Task: estimate the DFT (r2SCAN) result for the aluminum zirconium carbide Al4Zr2C5 [R-3m] (-1.5% equibiaxial strain in (10-10)).
Answer: atomic volume 12 Å^3/atom
Experiment gives unstrained Al4Zr2C5 (R3m) a volume of 11.86 Å³/atom (diffraction).